Q: What does revPBE+D3(BJ) give for orthorhombic SnCdRb₂IBr₅ (space group Pmmm)?
A: The calculated band gap Eg is 0.00 eV.

Q: What does r²SCAN+D3(BJ) give for hexagonal beryllium (space group P6₃/mmc)?
A: The calculated band gap Eg is 0.00 eV.
Measurements on it find a band gap of 0 eV (a metal, no gap).